Computed values

| formula | space group | system | lab value | method | remark | result |
|---|---|---|---|---|---|---|
| Nb₃In (110) | No. 123 | thickness t = 7.2 Å | - | r2SCAN+SOC | - | surface energy γ 1.93 J/m² |
| Fe15Ni | Pm-3m | - | - | DFT (r2SCAN) | - | a 5.716 angstrom |
| TiHf4NbC6 | P3m1 | - | - | DFT (r2SCAN) | - | DOS within ~0.4 eV of EF 0.189 states/eV per atom |
| CaPt₂Ga₂ | - | slab model of the (100) surface, approximately 8 Å thick, indexed in the unit cell of the ordered structure | - | DFT (r2SCAN) | - | WF 3.87 eV |
| HfPd₂In | No. 123 | - | - | DFT (PBEsol) | - | formation energy -0.65 eV atom⁻¹ |
| BaSrMg₂Si₂ | No. 99 | neutral Mg antisite on the Ba site, 24-atom supercell, elemental reference states | - | hybrid DFT (HSE06) | doubtful: it includes the strain energy of another functional's geometry | defect formation energy 1.76 eV |
| SrPdP | P213 | - | - | hybrid DFT (HSE06) | - | DOS within ~0.4 eV of EF 0.302 states/eV per atom |
| CaF₂ (311) | No. 225 | thickness t = 11.5 Å | bulk CaF2 (Fm-3m): optical gap 11.11 eV (single crystal, synchrotron normal-incidence reflectance) | DFT (LDA) | - | theoretical band gap 5.77 eV |
| Pd₅Zn | No. 12 | - | - | DFT (PBEsol) | - | θD^el 306.1 K |
| YScAu2Ga2 | P-3m1 | (11-20) surface, 8.8 Å film | - | HISS | - | DOS within ~0.2 eV of EF 0.344 states/eV per atom |
| TiBr2 | - | sheet | - | HISS | - | electron affinity χ 4.20 eV |
| Ba₂Pd₄SbBi₃ | No. 21 | substitutional Pb on the Bi site (4-fold site), site fraction 1/9 | - | DFT (r2SCAN) | - | DOS within ~0.4 eV of EF 0.506 states/eV per atom |
| MoPd₂ | No. 71 | - | - | AM05 | - | DOS within ~0.4 eV of EF 0.671 states/eV per atom |
| AuGa2Se4 | P-42m | neutral Se vacancy, 28-atom cell | - | DFT (r2SCAN) | - | DOS within ~0.4 eV of EF 0.358 states/eV per atom |
| BiSb2Te3 | P-3m1 | P substituting for Te (next to 3 Sb), 1 in 18 | - | r2SCAN+D3(BJ) | doubtful | energy of substitution 0.94 eV |
| Ta₃Mo₁₃ | No. 38 | - | - | DFT (PBEsol) | - | DOS within ~0.4 eV of EF 0.530 states/eV per atom |
| Hf₂Ni₁₂Si₇ | No. 147 | substitutional Ga on the Si site (6-fold site), site fraction 1/14 | - | PET-MAD-S 1.6 (machine-learned potential) | - | energy of substitution 0.23 eV |
| CaNi2F6 | C2/m | - | - | DFT (r2SCAN) | - | E_onset (α = 10 μm⁻¹) 6.313 eV; reflectivity R(λ = 589 nm) 4.336 %; refractive index n (λ = 589 nm) 1.526; imaginary refractive index (589 nm) 0.000; refractive index n (λ = 193 nm) 1.878; imaginary refractive index (193 nm) 0.212 |
| TiIrSi | No. 157 | substitutional W on the Ti site, site fraction 1/9 | - | rev-vdW-DF2 | doubtful: it includes the strain energy of another functional's geometry | energy of substitution 1.89 eV |
| CaMnCl6 | C2 | sheet, 1 layer | - | r2SCAN+rVV10 | - | VBM depth below vacuum 8.15 eV |
| RuPtNi₂Al₂ | No. 99 | - | - | DFT (PBEsol) | - | formation energy -0.42 eV atom⁻¹ |
| Zr₂Ni₂In (110) | No. 65 | thickness t = 11.3 Å | - | DFT (LDA) | - | DOS within ~0.2 eV of EF 0.872 states/eV per atom |
| ZrTiSn₂S₈ | No. 10 | substitutional Br on the S site (next to 2 Sn and 1 Ti), site fraction 1/16 | - | rVV10 | - | DOS within ~0.4 eV of EF 0.175 states/eV per atom |
| RuCo₈S₈ | No. 139 | substitutional Cl on the S site (4-fold site), site fraction 1/16 | - | DFT (r2SCAN) | - | DOS within ~0.4 eV of EF 0.532 states/eV per atom |